Simulation summary

orthorhombic CaHfO3 [Pnma] by r2SCAN+rVV10 => formation enthalpy -3.71 eV/atom; vs measured: formation enthalpy = -433 kcal/mol (298 K)
Rb2SnI2Cl2 [I4/mmm] by hybrid DFT (HSE06) => calculated band-gap energy 1.90 eV
MnFeCo4Ge2 (100) surface [P4/mmm] by DFT (r2SCAN) => r²SCAN ΔE_ads(H) -0.84 eV, r²SCAN ΔE_ads(N) -0.87 eV, E_ads(H) − E_ads(N) (r2SCAN) 0.03 eV
HgInAsSe (01-15) surface [R3m] by DFT (PBE) => E_surf 0.35 J/m^2
Li2PtGe2Si [Cmcm] by DFT (r2SCAN) => theoretical density 6.73 g/cc, formation energy ΔEcp relative to the most competing phases 79 meV atom⁻¹, atomization energy per atom 3.97 eV/atom, DOS at the Fermi level 0.11 per eV per atom
Mn(IV) impurity center in a K2GeF6 host under 6 GPa of applied pressure by our DFT code and PySCF (periodic CASCI) => E(²E_g) 1.816 eV, Stokes shift of the quartet T2 excited state 0.410 eV, hν_em 1.816 eV
Pt2In3 [P-3m1] by DFT (PBE) => magnetic moment 0.00 μB/atom
K2Bi3F11 [Cm] by a learned potential, on a structure that the potential relaxed and DFT didn't => V_MLIP (MLIP-relaxed geometry, not DFT-relaxed) 15.96 Å3/atom, energy of formation ΔEf from a machine-learned interatomic potential at the geometry optimized with that potential rather than DFT -2.534 eV/atom, ML-potential decomposition energy (negative if stable, structure relaxed by the potential and not by DFT) 42 meV atom⁻¹
Rb2CuHS2 (001) surface [P21/m], another cut of the same face by r2SCAN+rVV10 => E_surf 0.18 J/m^2
NaYO2 [R-3m] by DD-RSH-CAM with spin-orbit coupling => calculated band-gap energy 7.70 eV
chalcopyrite CuGaS2 by r2SCAN+rVV10 => calculated band-gap energy 1.28 eV; vs measured: band gap = 2.33 eV
phenacite-type LiZnAsO4 by r2SCAN+U, scaled to measurement => Mn²⁺ emission energy (r2SCAN+U) 2.46 eV
CuI with 25% CuBr, doped with 10^18.3 cm⁻³ Li, grown at 265 °C with anion share 1 by HSE (33% exact exchange) defect energies in mass action => log10 of the p-type carrier density in 1/cm³ 20.56
AgGaSnS4 [I-4] by a fit to the RPA's screening (on r2SCAN's bands) => screening parameter μ 1.25 Å⁻¹
ATO-type SiO2 with 3 CF2 bridges by our DFT code (PBE-D4) => bulk modulus under hydrostatic strain 23.9 GPa, static dielectric constant εs 3.81, H2O binding energy 32.1 kJ/mol
TiN: the TiN(001) surface with 1 Cl and 2 O added, and 1 N removed, structure 9420ba by our DFT code (PBEsol) => energy relative to the initial configuration 1.84 eV
BaCdZnF6 [Cmc21] by DFT (r2SCAN) => volume per atom 14.3 Å3/atom
Nb3NiSi3 [C2/m] by DFT (r2SCAN) => formation enthalpy -0.69 eV/atom
Ge impurity in strained Si(001) under Cl (ε = +1.6%, Δμ_Cl = −0.05 eV) by DFT (r2SCAN) => γ 0.427 J/m^2, Δμ at which the surface clears -1.01 eV, distance in μ from phase coexistence 0.96 eV
KGaF4 [P21/m] by r2SCAN+rVV10 => volume per atom 14.2 Å3/atom; vs measured: KGaF4 (Pnma): volume = 14.56 Å³/atom (diffraction)
Ag3-capped Co2 on Pt by Quantum ESPRESSO (ultrasoft) => work function Φ 4.74 eV
Si layer (4 µm, dopant density 1e15 atoms/cm³) containing Te–Al defects by VASP (PBE, full mesh) => Et − Ev of the first level 0.866 eV, last level's depth below the conduction band minimum 0.288 eV, log10 dark current -19.9 A/cm²
Mg(IO3)2 [P21] by r2SCAN+rVV10 => magnetic moment 0.00 μB/atom
Li8HgCd3Cl16 [C2/m] by r2SCAN+rVV10 => volume per atom 21.3 Å3/atom
GaSb doped to 10^19.72 cm⁻³ with magnesium and grown at 700 °C with the anion chemical potential a fraction 0.8 of the way from the anion-poor to the anion-rich limit by VASP (PBEsol) => log10 of the p-type carrier density in 1/cm³ 19.74, log10 of the compensating charge concentration in cm⁻³ 15.18, log₁₀ of the solubility C_sol in cm⁻³ 20.09, chemical potential excess over saturation -0.169 eV
CsLaO2 [P63/mmc] by r2SCAN+rVV10 => volume per atom 20.8 Å3/atom
ZnO doped to 10^18 cm⁻³ with lithium and grown at 1100 °C with the anion chemical potential a fraction 0.8 of the way from the anion-poor to the anion-rich limit by HSE with 33% exact exchange => acceptor level above the valence band maximum 0.499 eV
NiPdGe2 [Pmn21] by DFT (r2SCAN) => volume per atom 14.8 Å3/atom
LiTaN2 (100) surface [I41/amd] by DFT (r2SCAN) => E_surf 1.01 J/m^2
SnClF3 [I4mm] by hybrid DFT (HSE06) => calculated band-gap energy 4.17 eV
Ag2CdSiS4 [I-42m] by DFT (r2SCAN) => calculated band-gap energy 1.41 eV; vs measured: Ag2CdSiS4 (Pmn21): band gap = 2.56 eV (powder, diffuse reflectance)
Li2SnS3 (13-3) surface [C2/c] by HSE06, with the vacuum from r2SCAN+rVV10 => ionization energy (HSE06) 6.35 eV, hybrid-functional (HSE06) electron affinity at the most stable facet 4.05 eV